Computed values

According to PBE+D3(BJ), an atomically thin sheet of Sb2SeTe2 (two layers, parallel, Se over a deeper Te) (remark: doubtful) has a VBM depth below vacuum of 4.44 eV.
At the GGA-PBEsol level, rhombohedral HfSn3Se4S4 [R3m, rhombohedral] (1 + 1 superlattice) shows a ΔEf of -0.60 eV atom⁻¹.
According to GGA-PBEsol, trigonal In2Ga2P2SbAs [P3m1, trigonal] (1 + 1 superlattice) has a K0 of 60 GPa.
At the DFT-LDA level, HfTiGe2 [Amm2] shows an average DOS within approximately ±0.4 eV of the Fermi level of 0.496 states/eV per atom.
According to r2SCAN meta-GGA, a sheet of HfSTe has a calculated minimum direct band gap of 0.885 eV.
According to RPBE, monoclinic Mg3In3SiGe [Pm, monoclinic] (1 + 1 superlattice) has a calculated bandgap of 0.00 eV.
At the revTPSS level, orthorhombic Ti2PdPtGeSi [Pmm2, orthorhombic] (1 + 1 superlattice) shows a ΔEf of -0.74 eV atom⁻¹.
At the revPBE level, monoclinic Si6GeCSn4 [Pm, monoclinic] (1 + 1 superlattice) shows a cell volume per atom of 23.5 Å³/atom.
According to PBE+D3(BJ), an atomically thin sheet of indium monoselenide has a conduction band minimum below the vacuum level of 4.37 eV.
According to r2SCAN meta-GGA, a sheet of C (two layers, parallel, C over a hollow) (remark: doubtful) has an E_vac − EF of 4.35 eV.
At the LDA+U level, an atomically thin sheet of cobalt dioxide (two layers, turned 180°, O over O) shows a conduction band minimum below the vacuum level of 7.69 eV.
According to r2SCAN+rVV10, an atomically thin sheet of WSeTe (two layers, turned 180°, Te over a hollow) has a calculated bandgap of 0.94 eV.
At the MACE-MPA-0 (machine-learned potential) level, orthorhombic Ti2Cr2CN3 [Cmmm, orthorhombic] (1 + 1 superlattice) shows a ΔEf of -0.98 eV atom⁻¹.
According to DFT-LDA, orthorhombic ZrVRe [Imma, orthorhombic] has a calculated bandgap of 0.00 eV.
At the revPBE level, cubic SrTiO3 [Pm-3m] shows a conduction-band effective mass of 0.56 mₑ. Experimentally, it has an electron mass of 1.5 mₑ (a cyclotron mass, at a low temperature, by quantum oscillations, on electron-doped single crystals).
According to GGA-PBEsol, rock-salt HfN [Fm-3m] (remark: doubtful) has a cell volume per atom of 11.4 Å³/atom. When it is measured, the volume is 11.53 Å³/atom (diffraction).
At the GGA-PBE level, hexagonal LiScSeS [P-6m2, hexagonal] (1 + 1 superlattice) shows a conduction-band effective mass of 1.01 mₑ.
At the revPBE+D3(BJ) level, tetragonal strontium digallide [I4_1/amd, tetragonal] shows an average DOS within approximately ±0.4 eV of the Fermi level of 0.567 states/eV per atom.
At the revPBE+D3(BJ) level, orthorhombic ordered Sr0.5Ca0.5 [Pmmm, orthorhombic] (3 + 3 superlattice) shows a cell volume per atom of 46.2 Å³/atom.
According to GGA-PBEsol, Ag2CoSn [Pm] has an average distance between Co and its 12 nearest neighbours of 2.828 Å.
According to PET-MAD-S 1.6 (machine-learned potential), hexagonal trititanium aluminide [P6_3/mmc, hexagonal] has a cell volume per atom of 16.7 Å³/atom. In the lab, it shows a volume of 16.72 Å³/atom (300 K, diffraction).
At the GGA-PBE level, CoAg [P-6m2] shows a ΔEf of 0.44 eV atom⁻¹.
At the GGA-PBE level, ZrTiSi2N4O2 [P1] (1 + 1 superlattice) shows a ΔEf of -1.68 eV atom⁻¹.
At the r2SCAN+D4 level, 3C-silver shows a cell volume per atom of 17.0 Å³/atom. Experiment gives Ag (Fm-3m) a volume of 17.05 Å³/atom (293 K, diffraction).